First-principles data

compound	space group	system	method	remark	electron effective mass m* [mₑ]	experiment
CsRbKCu₃AsP	R3m	2:2 superlattice	GGA-PBEsol	-	0.50	-
AlGaS2Te	Imm2	1 + 1 superlattice	AM05	-	0.36	-
SrLiCuO2	Imma	1 + 1 superlattice	GGA-PBEsol	doubtful: two programs disagree under PBEsol	1.04	-
ordered CaZn₀.₅Cd₀.₅P	P2/m	2:2 superlattice	GGA-PBEsol	-	0.36	-
ScGaNb2O8	P2	1 + 1 superlattice	LAK	-	1.75	-
B4 MgS	-	-	TASK	-	0.32	-
Sr2CaMgPb2	Pmc21	1 + 1 superlattice	r2SCAN meta-GGA	doubtful: the gap is so narrow that the bands may be inverted	0.50	-
chalcopyrite MgGeSb₂	-	-	SG4	-	0.04	-
3R-CuInO₂	-	-	HSE06 hybrid DFT	-	0.46	-
MnWO4	P2/c	-	GGA-PBEsol	not the ground state	1.60	-
ordered Mo₀.₅W₀.₅O₃	P3	1:1 superlattice	GGA-PBEsol	-	1.13	-
Cs₂CAs₂	C2/m	-	r2SCAN+D3(BJ)	doubtful	1.20	-
Cs2BaSrSb2	Pmma	2 + 2 superlattice	HSE06 hybrid DFT	-	0.25	-
LaYAl₂O₆	P4/mmm	2:2 superlattice	HSE06 hybrid DFT	-	0.46	-
RuPS	P2₁/c	-	GGA-PBEsol	-	1.27	-
alpha-AgGaO₂	-	-	r2SCAN+D3(BJ)	-	0.35	-
ordered MgSnSb₀.₅P₀.₅As	P1	2:2 superlattice	SCAN	-	0.09	-
Cd₃Zn₃SeSTe₄	Pm	1:1 superlattice	GGA-PBEsol	doubtful: the gap is so narrow that the bands may be inverted	0.06	-
Ag2AlGaS4	P2221	2 + 2 superlattice	GGA-PBEsol	-	0.18	-
Ba₄AgAuO₄F₂	C2/m	-	HLE17	doubtful	1.58	-
zinc-blende BP	F-43m	-	mBJ	-	0.33	electron mass 0.67 m_e (zincblende, 300 K)
LN-type ZnSnO₃	-	-	r2SCAN meta-GGA	-	0.22	-
ZrSnO₄	P4̄2₁m	2:2 superlattice	GGA-PBEsol	-	0.55	-
FrCsPtH2	P4/nmm	4 + 4 superlattice	vdW-DF2	-	0.41	-
ordered In₀.₅Ga₀.₅P	Cmmm	1:1 superlattice	HSE06 hybrid DFT	doubtful	0.14	In0.5Ga0.5P (alloy, F-43m): electron mass 0.092 m_e (film, optically detected cyclotron resonance)
LaCmBr₃Cl₃	P6̄	1:1 superlattice	r2SCAN meta-GGA	doubtful	8.90	-
RbScSe₂	R3m	-	GGA-PBEsol	-	0.71	-
ordered ZnSn₀.₅Ge₀.₅As₂	Pc	2:2 superlattice	r2SCAN meta-GGA	doubtful: the gap is so narrow that the bands may be inverted	0.03	-
RbAuC2	P42/mmc	-	AK13	-	0.46	-
CuInSeS	Pmm2	1:1 superlattice	HSE06 hybrid DFT	-	0.12	-
Na2Cu2BrClI2	P3m1	1 + 1 superlattice	HSE06 hybrid DFT	-	0.28	-
ordered Cs₀.₅Rb₀.₅ZnSb	P3̄m1	-	r2SCAN meta-GGA	-	0.07	-